Ga₃P₂As (Imm2) (under uniaxial strain of +2.4% in the [001] direction) was studied in GFN1-xTB (tight binding), where its atomic volume equals 23 A^3/atom.
Pb2HfTaO6 (P4/mmm) (+1% biaxial strain in the (001) plane) was studied in GGA-PBEsol, where its atomic volume equals 14 A^3/atom.
ordered Na₀.₅Li₀.₅Se (P3m1) was studied in r²SCAN, where its atomic volume equals 23 A^3/atom.
SiSn (I-4m2) was studied in GFN1-xTB (tight binding), where its atomic volume equals 19 A^3/atom.
TaVN2 (P3m1) was studied in PET-MAD-S 1.6 (machine-learned potential), where its atomic volume equals 12 A^3/atom.
TaNi3GeSi3 (Pm) (+0.75% biaxial strain in the (001) plane) was studied in PET-OMat-S (machine-learned potential), where its atomic volume equals 14 A^3/atom.
TaSi2 (P6/mmm) was studied in r²SCAN, where its atomic volume equals 14 A^3/atom. In experiments on TaSi2 (P6422), the volume is 14.47 Å³/atom (diffraction).
Cu₂InGaO₄ (Pnnm) (biaxial ε_∥ = +2%, (100) plane) was studied in BLYP, where its atomic volume equals 14 A^3/atom.
Within r2SCAN+D3(BJ)-ATM, kappa-aluminium oxide (biaxial ε_∥ = -2%, (001) plane) is found to have an atomic volume of 9 A^3/atom. When unstrained Al2O3 (Pna21) is measured, the volume is 9.03 Å³/atom (diffraction).
CuNiO2 (P-4m2) was studied in PET-OMat-S (machine-learned potential), where its atomic volume equals 11 A^3/atom.
Ag2In2SSe3 (C2) was studied in GGA-PBE, where its atomic volume equals 29 A^3/atom.
Within PET-OMAD-S (machine-learned potential), K₃PBr₆ (Fm-3m) (at 1 GPa) is found to have an atomic volume of 33 A^3/atom.
Ag₄CuInSn₂ (Pm) (biaxial ε_∥ = -3%, (010) plane) was studied in GGA-PBE, where its atomic volume equals 20 A^3/atom.
MoAsF (P-6m2) was studied in PBE+D3(BJ), where its atomic volume equals 15 A^3/atom.
Within MACE-MPA-0 (machine-learned potential), SrGaSnH (P3m1) is found to have an atomic volume of 22 A^3/atom. Experimentally, it has a volume of 22.59 Å³/atom (diffraction).
InLi₃S₂ (Cmme) was studied in GGA-PBEsol, where its atomic volume equals 25 A^3/atom.